With rev-vdW-DF2, we obtain for Ru2CoAl3 (Cmmm) a density of states within about 0.2 eV of the Fermi energy of 0.732 states/eV per atom.
Calculations on the (100) surface of In2AlAs3 (I-4m2) (10.5 Å film) with HSEsol yield an ionization potential of 5.42 eV.
With r2SCAN, we obtain for the Cd_Al defect (site 3 of 4) in W3Al5 (Pmmm) (20% Cd) a lattice parameter along the a axis of 3.529 angstrom, a unit-cell parameter b of 4.184 angstrom, a unit-cell parameter c of 8.578 angstrom, a mean distance between the dopant and its 12 nearest neighbours of 2.890 angstrom and a ΔV/V (per-atom volumes) of 5.363 %.
With vdW-DF-cx, we obtain for ZrSnGe2O8 (P-1) (remark: doubtful) a hole effective mass (harmonic mean over directions) of 2.931 m₀.
Calculations on chalcopyrite cadmium tin phosphide (I-42d) with PBE yield an ω_max(Γ) of the simulation cell of 326.5 cm-1.
With LDA, we obtain for the (001) surface of barium tellurite (BaTeO3) (P21/m) (13.5 Å film) an ionization potential of 5.36 eV.
Calculations on the Au_Co defect in cobalt disilicide (CoSi2) (R-3m) (under -1% of biaxial strain in the (111) plane, 1 in 8) with PBEsol yield a substitution energy E_sub of 2.26 eV.
Calculations on the (100) CsCNS surface (Pnma) (4.1 Å film) with PET-OMAD-S (machine-learned potential) yield a surface energy of 0.08 J/m².
With SCAN, we obtain for A15 Nb3Au a density of states within about 0.4 eV of the Fermi energy of 1.118 states/eV per atom.
With PBE, we obtain for HfTiN (Cmmm) a lattice parameter along the a axis of 7.035 angstrom, a unit-cell parameter b of 7.542 angstrom and a unit-cell parameter c of 3.153 angstrom.
Calculations on In3Al2As4Sb (P1) with PBEsol (remark: doubtful: the gap is so narrow that the bands may be inverted) yield an effective mass of electrons of 0.03 m₀.
With PBE, we obtain for Cd2Zn3S3Te2 (R3m) a lattice parameter along the a axis of 4.179 angstrom, a unit-cell parameter c of 51.88 angstrom, a density ρ of 4.903 g/cc, a ⟨d_NN⟩ of 2.517 angstrom and a minimum nearest-neighbour distance of 2.351 angstrom.
Calculations on the (11-20) In4GaP5 surface (R3m) (8.2 Å film) with r2SCAN+D3(BJ)-ATM yield an EA of 3.85 eV.
Calculations on RuCoAl (I4mm) with MACE-MPA-0 (machine-learned potential) yield a bulk modulus B of 153 GPa.
Calculations on a film, in (11-20) orientation, of AlCu (about 8 Å thick) with r2SCAN yield a density of states within about 0.2 eV of the Fermi energy of 0.345 states/eV per atom.
Calculations on the (001) surface of molybdenum (Mo) (7.8 Å film) with MEAM (force field) yield a surface energy of 2.94 J/m². In the lab, Mo (bcc, Im-3m) shows a mean surface energy of 2.2 J/m².
With MACE-MPA-0 (machine-learned potential), we obtain for the neutral V_S defect in CsLuS2 (P63/mmc) (32-atom cell, from the pure elements) a defect formation enthalpy ΔH_f of 4.15 eV.
With r2SCAN, we obtain for the (10-10) Ti2HfCN2 surface (P-3m1) (10.7 Å film) a density of states within about 0.2 eV of the Fermi energy of 0.320 states/eV per atom.
With PBE+D3(BJ), we obtain for a two-dimensional (2D) nanosheet of TaNbMo2O11 (R3m) (1 layer) a computed minimum direct band gap of 2.519 eV.
Calculations on PtAl (P4/mmm) with MACE-MPA-0 (machine-learned potential) yield a formation energy from the elements of -0.94 eV atom⁻¹. Experimentally, PtAl (P213) has a formation enthalpy of -199.9 kJ/mol (quoted from the de Boer and Pretorius compilations).
Calculations on the (001) surface of NaReO4 (I41/a) (11.5 Å film) with HSE06@PBE yield an ionization potential of 9.22 eV.
Calculations on Pb3HfZrTiO9 (P3m1) with PBEsol yield an ω_max(Γ) of the simulation cell of 798.0 cm-1, a ΔE_mix vs. P3m1 Pb3Zr2TiO9 and P3m1 Pb3Hf2TiO9 of 0.445 meV atom⁻¹ and a hole effective mass (harmonic mean over directions) of 0.670 m₀.
Calculations on Ta3W3N4 (P4mm) with SCAN yield a density of states within about 0.4 eV of the Fermi energy of 0.271 states/eV per atom.
Calculations on a two-dimensional (2D) nanosheet of ZrTiPt2Se4Te4 with PBEsol (remark: doubtful) yield an EA of 4.54 eV.
Calculations on TaNb2N3 (R32) with PBE yield a bulk modulus B of 321 GPa.
Calculations on the (11-20) Pb2SSe surface (R-3m) (4.2 Å film) with r2SCAN yield a computed minimum direct band gap of 2.135 eV. Experiment gives bulk PbS0.5Se0.5 (alloy, Fm-3m) a band gap of 0.33 eV (300 K).
With PBE, we obtain for the (001) Mg2MnB6 surface (C2/m) (6.2 Å film) a ⟨d_NN⟩ of 1.883 angstrom, a slab thickness between the outermost nuclei of 4.350 angstrom and a minimum nearest-neighbour distance of 1.632 angstrom.
With PBEsol, we obtain for the (010) surface of NiAl3 (C2/m) (4.2 Å film) a work function Φ of 4.49 eV.
Calculations on the S_I defect in a sheet of zinc iodide (ZnI2) (1 in 24) with LDA yield an ionization potential of 6.01 eV.
With WC, we obtain for the (10-10) CdI2-type nickel ditelluride surface (16.6 Å film) (remark: doubtful) a density of states within about 0.2 eV of the Fermi energy of 0.573 states/eV per atom.
With PET-OMat-S+D3(BJ) (machine-learned potential), we obtain for AgTaS3 (Pnma) a mean atomic volume of 21.5 Å³/atom. In the lab, AgTaS3 (Cmc21) shows a volume of 18.39 Å³/atom (diffraction).
Calculations on the neutral S_i defect in Pb3Sn2S5 (C2/m) (30-atom cell, from the pure elements) with LDA (remark: doubtful: it includes the strain energy of another functional's geometry) yield a defect formation enthalpy ΔH_f of 0.54 eV.